DFT results

compound	space group	system	functional	calculated Eg [eV]	experiment
hcp Hf	P63/mmc	+0.5% biaxial strain in the (10-10) plane	HSEsol	0.00	unstrained Hf (P63/mmc): band gap 0 eV (a metal, no gap)